crystal  space group  system  functional  remark  maximum zone-center phonon frequency (no LO-TO splitting) [cm^-1]  observed
InCsBr₂  R-3m  +2.25% biaxial strain in the (0001) plane, other dimensions held  DFT-r2SCAN  without LO-TO splitting  81  -
full-Heusler MnCo₂Sb  -  at 6 GPa  DFT-HSE06  without LO-TO splitting  254  -
Hf₃S₂Se₃Te  P3m1  -2.4% biaxial strain in the (0001) plane  r2SCAN+D3(BJ)  without LO-TO splitting  320  -
CdPb₆STe₆  R3m  +1.5% biaxial strain in the (0001) plane, other dimensions held  DFT-PBEsol  without LO-TO splitting  177  -
SiGeN₂O  P1  +1.5% biaxial strain in the (001) plane, other dimensions held  DFT-PBEsol  without LO-TO splitting  919  -
TiHfSe₄  P2/m  +1% biaxial strain in the (100) plane  rVV10  without LO-TO splitting  246  -
HgLuOS  Cmme  -  SevenNet-0 (machine-learned potential)  without LO-TO splitting  521  -
Mg₂Zn  I4/mcm  -  PET-OMat-S (machine-learned potential)  without LO-TO splitting  233  -
CuYTe₂  P3m1  -  DFT (LDA)  without LO-TO splitting  190  -
K₃F₂Br  Immm  +1.5% uniaxial strain along [100]  DFT-r2SCAN  without LO-TO splitting  234  -
Cu₂NiTa  P4mm  -  HISS  without LO-TO splitting  247  -
LiO8  Cm  at 3 GPa  DFT-r2SCAN  without LO-TO splitting  1548  -
AlGaCdSSe₃  P1  +2% biaxial strain in the (001) plane  DFT-PBEsol  without LO-TO splitting  406  -
NiBi2  C2/m  at 1.5 GPa  DFT-HSE06  without LO-TO splitting  211  -
V₇Ge  Pm-3  -  HISS  without LO-TO splitting  344  -
PbK₂GeBr₆  R3  at 3 GPa  DFT-HSE06  without LO-TO splitting  176  -
YAgTe₂  R3m  -  vdW-DF2  without LO-TO splitting  194  -
Sc3GeSe2  Immm  -  optB88-vdW  without LO-TO splitting  249  -
PdIrBaO₆  P312  -2.4% biaxial strain in the (0001) plane, other dimensions held  DFT-r2SCAN  without LO-TO splitting  717  -
MoCdF₆  R-3  -  DFT-r2SCAN  without LO-TO splitting  624  -
VCa₅O₆  C2/m  +1% uniaxial strain along [010]  DFT-r2SCAN  not the ground state; without LO-TO splitting  488  -
zinc-blende CdTe  F-43m  +1.6% uniaxial strain along [110]  DFT-PBEsol  without LO-TO splitting  141  unstrained CdTe (F-43m): highest zone-centre phonon 141 cm⁻¹ (Raman scattering)
NiPd₂Hf  I4/mmm  -  DFT-PBEsol  doubtful: differences from other cells or methods may come from unequal k-meshes, smearings or other settings; without LO-TO splitting  209  -
CuPd₂V  P4/mmm  -  DFT (LDA)  without LO-TO splitting  276  -